We ran PBE on VSeO4 [P21/c] (spins alternating (010) planes) and found that its largest local magnetic moment (spin contribution) is 1.121 μB.
We ran WC on trigonal CsVMo$_2$O$_8$ (cesium vanadium molybdenum oxide) [P$\bar{3}$m1] and found that its largest local magnetic moment (spin contribution) is 1.540 μB.
When β-manganese(II) pyrovanadate [C2/m] (-2.4% uniaxial strain along [010]) is calculated with SCAN, the largest local magnetic moment (spin contribution) is 4.337 μB. Experiment gives unstrained Mn2V2O7 (alpha, triclinic, P-1) an ordered moment of 5.19 μB (single crystal, for Mn, 4 K, single-crystal neutron diffraction refinement).
When rhombohedral Mn$_2$OSe [R$\bar{3}$m] is calculated with PBE, the largest local magnetic moment (spin contribution) is 3.955 μB.
When an isolated sheet of VMoO$_5$ (vanadyl molybdate) (+2% uniaxial strain in its plane, at right angles to a shortest lattice vector, other dimensions held) is calculated with PBEsol (remark: doubtful), the largest local magnetic moment (spin contribution) is 0.349 μB.
We ran PBE+U on trigonal K$_3$Na$_{11}$Co$_2$O$_9$ (potassium sodium cobalt oxide) [P3] and found that its largest local magnetic moment (spin contribution) is 2.650 μB.
When hexagonal intermetallic EuPd$_2$Ag$_3$ [P6$_3$22] is calculated with PBE+U, the largest local magnetic moment (spin contribution) is 6.720 μB.
We ran PBE on tetragonal AsBaBiMn [I$\bar{4}$m2] (on the lattice of BaMnSbBi) and found that its largest local magnetic moment (spin contribution) is 3.833 μB.